{"compound": "B2CS", "space_group": "R3m, rhombohedral", "system": "+2.4% biaxial strain parallel to (11-20)", "method": "DFT (PBEsol)", "lattice constant a [Å]": 2.938, "lattice constant c [Å]": 15.17, "density [g/cm³]": 2.931, "mean distance to the nearest neighbour [Å]": 1.692, "shortest distance from C to its first shell of neighbours [Å]": 1.587, "longest distance from C to its first shell of neighbours [Å]": 1.736}
{"compound": "ordered HgS0.5Se0.5", "space_group": "P3m1, trigonal", "system": "-1.5% biaxial strain parallel to (0001)", "method": "DFT (PBE)", "lattice constant a [Å]": 4.271, "lattice constant c [Å]": 7.190, "density [g/cm³]": 7.489, "mean distance to the nearest neighbour [Å]": 2.615, "shortest distance from Se to its first shell of neighbours [Å]": 2.677, "longest distance from Se to its first shell of neighbours [Å]": 2.706}
{"compound": "GaBAs2", "space_group": "P-4m2, tetragonal", "method": "r2SCAN meta-GGA", "lattice constant a [Å]": 3.661, "lattice constant c [Å]": 5.364, "density [g/cm³]": 5.322, "mean distance to the nearest neighbour [Å]": 2.217}
{"compound": "Fe2Co3Pt", "space_group": "Cmmm", "method": "DFT (PBE)", "lattice constant a [Å]": 4.169, "lattice constant b [Å]": 12.38, "lattice constant c [Å]": 2.846, "density [g/cm³]": 10.93, "mean distance to the nearest neighbour [Å]": 2.450, "shortest distance from Co to its first shell of neighbours [Å]": 2.424}
{"compound": "niobium oxyphosphate (NbPO5)", "space_group": "P4/nmm, tetragonal", "system": "-2% biaxial strain parallel to (001)", "method": "DFT (PBE)", "lattice constant a [Å]": 6.351, "lattice constant c [Å]": 4.324, "density [g/cm³]": 3.882, "mean distance to the nearest neighbour [Å]": 1.595, "shortest distance from O to its first shell of neighbours [Å]": 1.533, "longest distance from O to its first shell of neighbours [Å]": 1.751}
{"compound": "AlAuY2Se5", "space_group": "P3m1, trigonal", "method": "rev-vdW-DF2", "lattice constant a [Å]": 4.040, "lattice constant c [Å]": 15.65, "density [g/cm³]": 5.980, "mean distance to the nearest neighbour [Å]": 2.709}
{"compound": "SnPbSSe", "space_group": "R3m, rhombohedral", "method": "DFT (PBEsol)", "lattice constant a [Å]": 4.182, "lattice constant c [Å]": 20.48, "density [g/cm³]": 7.016, "mean distance to the nearest neighbour [Å]": 2.921, "shortest distance from Pb to its first shell of neighbours [Å]": 2.954, "longest distance from Pb to its first shell of neighbours [Å]": 3.030}
{"compound": "Si6Ge3CSn2", "space_group": "P1, triclinic", "system": "+2% biaxial strain parallel to (010)", "method": "DFT (PBEsol)", "lattice constant a [Å]": 6.832, "lattice constant b [Å]": 6.718, "lattice constant c [Å]": 6.860, "density [g/cm³]": 4.181, "mean distance to the nearest neighbour [Å]": 2.239, "shortest distance from C to its first shell of neighbours [Å]": 1.968}
{"compound": "scandium tantalate (ScTaO4)", "space_group": "P-4m2, tetragonal", "system": "4 GPa", "method": "DFT (PBEsol)", "lattice constant a [Å]": 3.469, "lattice constant c [Å]": 5.095, "density [g/cm³]": 7.852, "mean distance to the nearest neighbour [Å]": 2.012}
{"compound": "Ge2SbGaTe5", "space_group": "P3m1, trigonal", "system": "-0.5% biaxial strain parallel to (0001)", "method": "rev-vdW-DF2", "lattice constant a [Å]": 4.179, "lattice constant c [Å]": 16.77, "density [g/cm³]": 6.383, "mean distance to the nearest neighbour [Å]": 2.922, "shortest distance from Te to its first shell of neighbours [Å]": 2.781, "longest distance from Te to its first shell of neighbours [Å]": 3.181}
{"compound": "SnCu2O3", "space_group": "Cc, monoclinic", "method": "DFT (PBE)", "remark": "doubtful", "lattice constant a [Å]": 6.008, "β of the conventional cell [°]": 113.6}
{"compound": "AuScSi", "space_group": "P-6m2, hexagonal", "system": "-1% biaxial strain parallel to (0001)", "experimental value": "unstrained AuScSi (P-6m2): a = 4.212 Å (single crystal, single-crystal diffractometry)", "method": "r2SCAN meta-GGA", "lattice constant a [Å]": 4.181, "lattice constant c [Å]": 6.934, "density [g/cm³]": 8.544, "mean distance to the nearest neighbour [Å]": 2.591, "shortest distance from Si to its first shell of neighbours [Å]": 2.478, "longest distance from Si to its first shell of neighbours [Å]": 3.166}
{"compound": "BaMnO3", "space_group": "P63mc", "system": "no spin", "experimental value": "BaMnO3 (P63mc): a = 5.7, c = 4.816 Å (powder X-ray diffraction); BaMnO3 (α, BaNiO3 type, P63mc): density 6.06 g/cm³ (pycnometry)", "method": "DFT (PBEsol)", "lattice constant a [Å]": 5.596, "lattice constant c [Å]": 4.720, "density [g/cm³]": 6.235, "mean distance to the nearest neighbour [Å]": 2.059}
{"compound": "ordered Ta0.875Nb0.125C", "space_group": "C2/m, monoclinic", "method": "DFT (PBE)", "lattice constant a [Å]": 20.77, "lattice constant b [Å]": 3.163, "lattice constant c [Å]": 5.483, "density [g/cm³]": 13.47, "mean distance to the nearest neighbour [Å]": 2.233, "β of the conventional cell [°]": 95.06}
{"compound": "NbTi6Sc", "space_group": "P-6m2, hexagonal", "method": "DFT (PBEsol)", "lattice constant a [Å]": 5.883, "lattice constant c [Å]": 4.670, "density [g/cm³]": 5.043, "mean distance to the nearest neighbour [Å]": 2.868, "shortest distance from Sc to its first shell of neighbours [Å]": 2.922, "longest distance from Sc to its first shell of neighbours [Å]": 2.941}
{"compound": "Sr3Zr3In2N2", "space_group": "P-4m2", "system": "-2.4% biaxial strain in the (001) plane", "method": "DFT (PBEsol)", "lattice constant a [Å]": 4.660, "lattice constant c [Å]": 9.710, "density [g/cm³]": 6.254, "mean distance to the nearest neighbour [Å]": 2.501, "shortest distance from In to its first shell of neighbours [Å]": 3.184, "longest distance from In to its first shell of neighbours [Å]": 3.555}
{"compound": "NiSO3F", "space_group": "P2_1/c, monoclinic", "method": "PBE+U", "lattice constant a [Å]": 4.857, "lattice constant b [Å]": 5.452, "lattice constant c [Å]": 12.34, "β of the conventional cell [°]": 109.2}
{"compound": "Ni2InBi", "space_group": "Pmn21", "method": "DFT (PBEsol)", "lattice constant a [Å]": 3.990, "lattice constant b [Å]": 6.434, "lattice constant c [Å]": 5.280, "density [g/cm³]": 10.81, "mean distance to the nearest neighbour [Å]": 2.597, "shortest distance from Ni to its first shell of neighbours [Å]": 2.525}
{"compound": "CdSnSbBi", "space_group": "Pmm2", "system": "-2% biaxial strain in the (100) plane", "method": "rev-vdW-DF2", "lattice constant a [Å]": 4.576, "lattice constant b [Å]": 5.450, "lattice constant c [Å]": 4.519, "density [g/cm³]": 8.278, "mean distance to the nearest neighbour [Å]": 3.052, "shortest distance from Sn to its first shell of neighbours [Å]": 3.019}
{"compound": "AlInCdO4", "space_group": "Imma, orthorhombic", "system": "+1.5% biaxial strain parallel to (001)", "method": "DFT (PBE)", "lattice constant a [Å]": 6.172, "lattice constant b [Å]": 6.519, "lattice constant c [Å]": 8.804, "density [g/cm³]": 5.966, "mean distance to the nearest neighbour [Å]": 2.027, "shortest distance from O to its first shell of neighbours [Å]": 1.926}
{"compound": "Fe6Dy6As12P5", "space_group": "I-43m, cubic", "method": "DFT (PBE)", "lattice constant a [Å]": 10.34}
{"compound": "CoFe15", "space_group": "Pm-3m, cubic", "method": "DFT (PBEsol)", "lattice constant a [Å]": 5.594, "density [g/cm³]": 8.503, "mean distance to the nearest neighbour [Å]": 2.421, "shortest distance from Fe to its first shell of neighbours [Å]": 2.420, "longest distance from Fe to its first shell of neighbours [Å]": 2.425}
{"compound": "wurtzite gallium arsenide", "space_group": "P6_3mc, hexagonal", "experimental value": "a = 3.989, c = 6.564 Å (powder); GaAs (zincblende, F-43m): density 5.32 g/cm³ (300 K)", "method": "DFT (PBEsol)", "lattice constant a [Å]": 3.990, "lattice constant c [Å]": 6.575, "density [g/cm³]": 5.300, "mean distance to the nearest neighbour [Å]": 2.448, "shortest distance from As to its first shell of neighbours [Å]": 2.448, "longest distance from As to its first shell of neighbours [Å]": 2.459}
{"compound": "Ni3Fe2", "space_group": "P-3m1, trigonal", "method": "DFT (PBE)", "lattice constant a [Å]": 2.509, "lattice constant c [Å]": 20.64, "density [g/cm³]": 8.493, "mean distance to the nearest neighbour [Å]": 2.500, "shortest distance from Ni to its first shell of neighbours [Å]": 2.493, "longest distance from Ni to its first shell of neighbours [Å]": 2.531}
{"compound": "NiFeY6", "space_group": "Pmc2_1, orthorhombic", "method": "DFT (PBE)", "lattice constant a [Å]": 9.412, "lattice constant b [Å]": 6.325, "lattice constant c [Å]": 7.000}
{"compound": "ordered Si0.1Ge0.9", "space_group": "Imm2, orthorhombic", "system": "-0.5% biaxial strain parallel to (100)", "method": "DFT (PBEsol)", "lattice constant a [Å]": 4.019, "lattice constant b [Å]": 19.91, "lattice constant c [Å]": 5.621, "density [g/cm³]": 5.035, "mean distance to the nearest neighbour [Å]": 2.432, "shortest distance from Si to its first shell of neighbours [Å]": 2.400}
{"compound": "ordered In0.75Ga0.25Bi", "space_group": "Pmm2, orthorhombic", "system": "-1.2% biaxial strain parallel to (100)", "method": "DFT (PBEsol)", "lattice constant a [Å]": 4.926, "lattice constant b [Å]": 9.557, "lattice constant c [Å]": 4.769, "density [g/cm³]": 9.244, "mean distance to the nearest neighbour [Å]": 3.057, "shortest distance from Bi to its first shell of neighbours [Å]": 3.019}
{"compound": "Ti2WPtSi4", "space_group": "Pm", "method": "DFT (PBE)", "lattice constant a [Å]": 4.847, "lattice constant b [Å]": 3.655, "lattice constant c [Å]": 6.901, "density [g/cm³]": 8.082, "mean distance to the nearest neighbour [Å]": 2.485, "β of the conventional cell [°]": 99.39}
{"compound": "anatase hafnium oxide", "space_group": "I4_1/amd, tetragonal", "system": "+0.5% biaxial strain parallel to (001)", "experimental value": "unstrained HfO2 (phase not stated): density 10.108 g/cm³ (X-ray diffraction)", "method": "DFT (PBEsol)", "lattice constant a [Å]": 3.993, "lattice constant c [Å]": 10.40, "density [g/cm³]": 8.436, "mean distance to the nearest neighbour [Å]": 2.055, "shortest distance from Hf to its first shell of neighbours [Å]": 2.055, "longest distance from Hf to its first shell of neighbours [Å]": 2.113}
{"compound": "Sc4AlN5", "space_group": "R-3m", "system": "-1.2% biaxial strain in the (0001) plane", "method": "DFT (PBE)", "lattice constant a [Å]": 3.100, "lattice constant c [Å]": 38.44, "density [g/cm³]": 4.313, "mean distance to the nearest neighbour [Å]": 2.191, "shortest distance from Al to its first shell of neighbours [Å]": 2.118, "longest distance from Al to its first shell of neighbours [Å]": 2.118}
{"compound": "wurtzite ZnO", "space_group": "P63mc", "experimental value": "a = 3.25, c = 5.213 Å (wurtzite, 298 K), density 5.68 g/cm³ (zincite, from specific gravity)", "method": "PBE+D3(BJ)", "lattice constant a [Å]": 3.255, "lattice constant c [Å]": 5.256, "density [g/cm³]": 5.603, "mean distance to the nearest neighbour [Å]": 1.984, "shortest distance from Zn to another atom [Å]": 1.984}
{"compound": "ordered AlP0.25As0.75", "space_group": "R3m, rhombohedral", "system": "+3% biaxial strain parallel to (0001)", "method": "DFT (PBEsol)", "lattice constant a [Å]": 4.097, "lattice constant c [Å]": 38.39, "density [g/cm³]": 3.246, "mean distance to the nearest neighbour [Å]": 2.440, "shortest distance from Al to its first shell of neighbours [Å]": 2.374, "longest distance from Al to its first shell of neighbours [Å]": 2.493}